Computed values

Li2HfTeO6 (R3, no. 146) | hybrid DFT (HSE06) | calculated direct band gap 5.49 eV | bandgap calculated with spin–orbit coupling (SOC) 5.11 eV | calculated lowest direct bandgap including spin-orbit interaction 5.50 eV; vs expt.: band gap 3.98 eV (powder)
Ca2PtIrO6 (C2/m) | r2SCAN shifted to the HSE06 gap | long-wavelength refractive index 2.54 | electronic dielectric constant 6.46 | refractive index at 589 nm 2.96 | birefringence Δn at long wavelengths 0.512 | birefringence at 589 nm 1.139 | direct optical absorption onset E_onset at 1 μm⁻¹ 1.70 eV